First-principles data

| formula | space group | system | functional | remark | average volume per atom [Å^3/atom] | lab value |
|---|---|---|---|---|---|---|
| Cu2HgSnSe2Te2 | P1 | P1 order with 67% unlike pairs | PET-OMAD-S (machine-learned potential) | - | 27 | - |
| LuIrAl | P-62m | - | N12 | - | 18 | - |
| gold copper aluminum telluride (Au2CuAlTe4) | Aem2 | at 1.5 GPa | DFT-PBEsol | - | 27 | - |
| TaMnNiRh intermetallic | I-4m2 | +0.75% uniaxial strain along [001] | DFT-HSE06 | doubtful: it relaxed to a cell whose proportions differ from the given one's by over 8% | 14 | - |
| Ge4SeTe3 | Cm | - | SG4 | - | 25 | - |
| scandium orthoniobate | Cmmm | -1.6% uniaxial strain along [100] | DFT-r2SCAN | - | 12 | - |
| Rh4CuAl3 intermetallic | R-3m | +1% uniaxial strain along [1-100] | DFT-r2SCAN | - | 13 | - |
| TiMoMgC | P63mc | - | DFT-HSE06 | - | 14 | - |
| C10HgMn2O10 | P-1 | at 3 GPa | r²SCAN+rVV10 | - | 13 | C10HgMn2O10 (P-1) at ambient pressure: volume = 16.19 Å³/atom (diffraction) |
| Ag2Al intermetallic | Pmmn | - | DFT-PBEsol | - | 16 | - |
| Al5PtNi2 intermetallic | I4/mmm | - | rev-vdW-DF2 | - | 13 | - |
| Fe6GaGe | P-6m2 | - | DFT-r2SCAN | - | 12 | - |
| Ag2BiAsSe4 | Imma | at 3 GPa | DFT-PBEsol | - | 21 | - |
| ZrCu2Pb | P63/mmc | - | OFR2 | - | 17 | - |
| Nb3W2Mo4 | P-3m1 | - | DFT-PBEsol | - | 16 | - |
| Nb2WCo4Ag intermetallic | Pmmm | +1.5% uniaxial strain along [100] | DFT-r2SCAN | - | 13 | - |
| zirconium platinum germanide (Zr4Pt7Ge6) | Im-3m | at 5 GPa | DFT-PBEsol | - | 16 | - |
| CuAl8 intermetallic | I4/mmm | - | DFT-PBEsol | - | 16 | - |
| In2AlTeSe2 | Cm | -1% biaxial strain in the (001) plane | rev-vdW-DF2 | - | 30 | - |
| Au3Mg intermetallic | I4/mmm | -1% uniaxial strain along [001] | OFR2 | - | 17 | unstrained Au3Mg (Cmcm): volume = 16.92 Å³/atom (diffraction) |
| Ag7Cu intermetallic | R-3m | -3% biaxial strain in the (0001) plane | DFT-PBEsol | - | 15 | - |
| Ba2Cu4Zn3Ga intermetallic | P-4m2 | - | SevenNet-0 (machine-learned potential) | - | 21 | - |
| Au2InBi2 intermetallic | P63/mmc | - | DFT-PBEsol | - | 26 | - |
| Ga7N6Sb | R3m | - | DFT-r2SCAN | - | 14 | - |
| Zr2IrRu3 intermetallic | R-3m | - | rMS-RPBEl | - | 16 | - |
| sodium gallium chloride (Na4GaCl5) | C2/m | - | DFT (LDA) | - | 22 | - |
| AuSb3O6 | P2/m | at 5 GPa | DFT-PBEsol | - | 14 | - |
| LuCo intermetallic | R-3m | - | MS-PBEl | - | 19 | - |
| magnesium zinc oxide (Mg2Zn5O7) | Imm2 | Imm2 order with 43% unlike pairs | MACE-MPA-0 (machine-learned potential) | - | 12 | - |
| GaAl2Sb3 | P63mc | - | DFT-HSE06 | - | 29 | - |
| Ga4SbAs3 | Cm | - | MACE-MPA-0 (machine-learned potential) | - | 25 | - |
| strontium tungsten fluoride (SrWF6) | R-3m | - | DFT (LDA) | - | 13 | - |